- LuY2Mg3N3O3 (C2/m): SevenNet-0 (machine-learned potential) formation energy -2.10 eV per atom
- PdCu6Ge (P-6m2): MS1 formation energy -0.08 eV per atom
- ErCsSe2 (R-3m): GGA-PBEsol formation energy -1.65 eV per atom
- Pt2USi2 (P4/nmm): HSE06 hybrid DFT (remark: doubtful: it includes the strain energy of another functional's geometry) formation energy -1.17 eV per atom
- Ti2HfC4 (Immm): BLYP (remark: doubtful: it includes the strain energy of another functional's geometry) formation energy -0.06 eV per atom
- GaIn5P2As4 (P4mm): MS0 (remark: doubtful: it includes the strain energy of another functional's geometry) formation energy 0.03 eV per atom
- NiMn4Ta5 (P4/mmm): r2SCAN meta-GGA formation energy -0.11 eV per atom
- Bi6O8Te (R-3): GGA-PBEsol formation energy -1.13 eV per atom
- CrAg3Te4 (P-43m): GGA-PBEsol formation energy 0.05 eV per atom
- La3MgO (Pm-3m): r2SCAN meta-GGA formation energy -1.34 eV per atom
- PbSi5C3Ge3 (P3m1): GGA-PBEsol formation energy 0.23 eV per atom
- BaCa2Cu2Ga2 (R-3m): r2SCAN meta-GGA formation energy -0.28 eV per atom
- GaFeMnMo (P-43m): DFT-LDA (remark: doubtful: it includes the strain energy of another functional's geometry) formation energy -0.18 eV per atom
- TiPt7 (P-6m2): vdW-DF2 (remark: doubtful: it includes the strain energy of another functional's geometry) formation energy -0.23 eV per atom
- NaCl-type HgSe: vdW-DF3-opt1 formation energy -0.08 eV per atom; vs measured: HgSe (F-43m): formation enthalpy -46 kJ/mol, or -0.24 eV/atom (298 K, thermochemical tables)
- VTiMnO4 (Cm): WC (remark: doubtful: it includes the strain energy of another functional's geometry) formation energy -2.43 eV per atom
- Ga2Mn2RhIrHf2 (P-4m2): GGA-PBEsol formation energy -0.48 eV per atom
- Ti2NbS2Se4 (P3m1): MACE-MPA-0 (machine-learned potential) (remark: doubtful: it includes the strain energy of another functional's geometry) formation energy -1.00 eV per atom
- Sn2CaTe3 (P-3m1): GGA-PBEsol formation energy -0.70 eV per atom
- Y2La4C3Se3 (C2/m): r2SCAN+SOC formation energy -1.30 eV per atom
- Sn2HfTe6 (C2/m): vdW-DF (remark: doubtful: it includes the strain energy of another functional's geometry) formation energy -0.27 eV per atom
- Zn4SnS3Se2 (Imm2): GGA-PBEsol formation energy -0.59 eV per atom
- Al4In2As5Sb (P3m1): r2SCAN meta-GGA formation energy -0.45 eV per atom
- Sn3HfS5Te3 (P3m1): HSE06+D3(BJ) (remark: doubtful: it includes the strain energy of another functional's geometry) formation energy -0.61 eV per atom
- MgSrBaH6 (P3m1): WC formation energy -0.60 eV per atom
- BeCa3N2O (P4/mmm): RPA@r2SCAN formation energy -1.68 eV per atom
- K2TeO2F4 (I4/m): HSE06 hybrid DFT formation energy -2.13 eV per atom
- SnSr2O4 (Cmce): RPA@r2SCAN (remark: doubtful: it includes the strain energy of another functional's geometry) formation energy -2.70 eV per atom
- Pb2TeSe6 (P-31m): BEEF-vdW formation energy -0.05 eV per atom
- IrPtAg3Al5 (P4mm): DFT-LDA (remark: doubtful: it includes the strain energy of another functional's geometry) formation energy -0.43 eV per atom
- CuNi4La2Si3 (P-4m2): SevenNet-l3i5 (machine-learned potential) formation energy -0.67 eV per atom
- H4Hg2N2BrCl (Pmm2): MACE-MPA-0+D3(BJ) (machine-learned potential) formation energy -0.48 eV per atom